Crystal  Space group  Case  Functional  Remark  Result  observed
CuZnAlS3  C2221  -  r2SCAN  -  volume 19 Å³ per atom  -
NaAlP2  P212121  -  HSE06  -  volume 23 Å³ per atom  -
GdAg4Cu4In3Ga4Se16  P-4  -  r2SCAN+rVV10  -  volume 25 Å³ per atom  -
VPd7Al12  P3m1  non-spin-polarized  r2SCAN  -  formation energy per atom -0.6 eV atom⁻¹  -
Zn4TiGe2SiN8  P2  -  GLLB-SC  -  calculated GLLB-SC direct–fundamental gap difference 0.23 eV  -
Cs16Ag8In7BrCl48  I4/mmm  -  HSEsol  -  net spin moment 0.0 μB/atom  -
LiCaLaWO6 (01-1) surface  P-1  -  r2SCAN  may be polar  surface energy per unit area 1.0 J/m2  -
GeV2O4(OH)2  Pnma  -  r2SCAN  -  net spin moment 0.0 μB/atom  -
copper(I) selenide (Cu2Se)  P21/c  -  r2SCAN  -  density 6.64 g/cm^3; cohesive energy 3.57 eV atom⁻¹  Cu2Se (cubic, Fm-3m): density = 6.749 g/cm³ (303 K); Cu2Se (phase not stated): cohesive energy = 3.34 eV per atom (heats of formation)
orthorhombic inverse perovskite Ca3SiO  Pnma  -  HSE06  -  calculated direct band gap 0.64 eV; density 2.62 g/cm^3; E_compound − E_competing phases -17 meV atom⁻¹  band gap = 0.87 eV (powder, diffuse reflectance)
Hf4MoGe3 (001) surface  I4/mcm  -  r2SCAN  -  surface energy per unit area 1.9 J/m2  -
sodium teflate (NaTeOF5)  P-1  -  derived from HSE06, and from the study of self-trapping (r2SCAN+rVV10, with the carrier's self-interaction removed), with any spin-orbit correction  -  calculated energy gap, corrected for any spin-orbit coupling, minus the depth of the self-trapped hole (STH) state measured from the VBM 1.45 eV  -
Rb3CrSe4  Pnma  (111) surface  r2SCAN+rVV10  -  WF 3.6 eV  -
Ag2CdSiS4  I-42m  -  r2SCAN  -  net spin moment 0.0 μB/atom  -
Li2Pd2Zn  I4/mmm  (001) surface  r2SCAN  -  WF 2.7 eV  -
HgSb2F12  R-3  -  HSE06  -  calculated energy gap 5.2 eV  -
CdInPTe  R3m  -  r2SCAN+rVV10  -  density 5.42 g/cm^3; E_compound − E_competing phases 67 meV atom⁻¹; cohesive energy 2.87 eV atom⁻¹  -
Sr5Co2N4  P4/ncc  -  r2SCAN  -  bulk modulus K 58 GPa  -
CsPa3O2N4  P4/mmm  -  r2SCAN+rVV10  -  calculated direct band gap 2.19 eV  -
ZrTa4As  P4/nmm  -  PBEsol  -  bulk modulus K 150 GPa  -
CsZr6Se8  P-3  -  r2SCAN  -  shear modulus μ 37 GPa; Young's modulus 95 GPa  -
InGeAsO6  P-31c  -  r2SCAN+rVV10  -  energy separation to the next conduction band at the CBM 2.67 eV; minimum VB1–VB2 splitting over states near the VBM 0.00 eV; hole effective mass in the lightest direction 2.29 m0; hole effective mass in the heaviest direction 11.38 m0; absolute VBM offset between spin channels 0.00 eV; splitting between the top two valence bands at the VBM 0.23 eV  -
Sc6Ti21C26  Fm-3m  interstitial H  r2SCAN  -  binding energy (BE) of one additional H atom 1.60 eV; lattice volume expansion due to a single hydrogen interstitial -0.5 Å^3; difference in total cell magnetic moment (with minus without one interstitial H atom) -0.97 μ_B  -
IrGe2  I41/acd  (116) surface  r2SCAN  -  WF 4.7 eV  -
NaGaGeO4  I-4  -  HSE06  -  calculated direct band gap 5.36 eV; calculated E_gap with SO coupling 5.29 eV  -
Mg3Ni2  P4132  -  r2SCAN  -  volume 15 Å³ per atom  -
YZrRe3Ir  P63mc  -  r2SCAN  -  formation energy per atom -0.5 eV atom⁻¹  -
Ti9C8  R-3  -  r2SCAN  -  calculated energy gap 0.0 eV  -
CdZnBe2Te4  P21  -  r2SCAN+rVV10  -  formation energy per atom -0.5 eV atom⁻¹  -
Ac3BiS3  P213  -  G0W0 with spin-orbit coupling  -  calculated energy gap 1.6 eV  -
orthorhombic germanium monosulfide  -  -  HSE06  -  calculated energy gap 1.7 eV  band gap = 1.77 eV (298 K)
CaYPt2Sb2  P-4m2  -  r2SCAN  -  bulk modulus K 91 GPa  -